Compound; Space group; Case; Functional; Remark; Calculated energy band gap [eV]; experiment
zincblende MgTe; -; -; mBJ; -; 3.38; band gap = 3.6 eV
cubic CaO6Sn2Sr; Fm-3m; under 7.5 GPa pressure; optB86b-vdW; -; 2.24; -
rock-salt PbTe; Fm-3m; (110)-plane biaxial strain: -1%; PBE0@PBE; -; 1.54; unstrained PbTe (Fm-3m): band gap = 0.3 eV (298 K)
rhombohedral S3Sb2; R-3m; (0001)-plane biaxial strain: -0.75%; HSE06; -; 0.59; unstrained S3Sb2 (orthorhombic): band gap = 1.7 eV (0 K, approximate)
trigonal AsB2Sb; P3m1; -; revPBE; -; 0.64; -
rhombohedral BiLiO3; R-3; -; GW (G0W0@PBE); -; 2.21; BiLiO3 (Pccn): optical gap = 1.8 eV (diffuse reflectance)
trigonal LaO3Y; P-3m1; (10-10)-plane biaxial strain: -0.5%; HSE06@PBE; -; 5.71; -
high quartz (O2Si); -; -; GW (G0W0@PBE); -; 8.65; O2Si (quartz, P3121): band gap = 9.0 eV (approximate)
monoclinic As2Ta; C2/m; -; WC; -; 0.00; -
6H-CSi; P63mc; initial space group P63mc, form 2; GW (G0W0@PBE); -; 2.87; band gap = 3.02 eV (6H, 0 K, indirect)
trigonal BSb2Sc; P3m1; -; r²SCAN; -; 0.00; -
orthorhombic BaCaO6Zr2; Imm2; -; PBEsol; -; 3.72; -
orthorhombic Ga3PSb2; C2221; -; B3LYP; -; 1.18; -
Ti5TaO10; Amm2; -; PBE; -; 0.00; -
Cd2SSe; R3m; +3% biaxial strain in the (0001) plane; HSE06@PBE; -; 1.47; -
trigonal AlCo4Ta; P-3m1; ↑↓↑↓ spin stacking of (11-20) planes; PBEsol; doubtful: the cell isn't fully relaxed; 0.00; -